Calculated properties

Crystal; Space group; Method; Mean atomic volume [A^3/atom]; experiment
tetragonal TiAgLaO4; P4/nmm; r²SCAN; 13; volume 13.31 Å³/atom (diffraction)
half-Heusler NiYSb; -; r2SCAN+rVV10; 21; volume 20.96 Å³/atom (diffraction)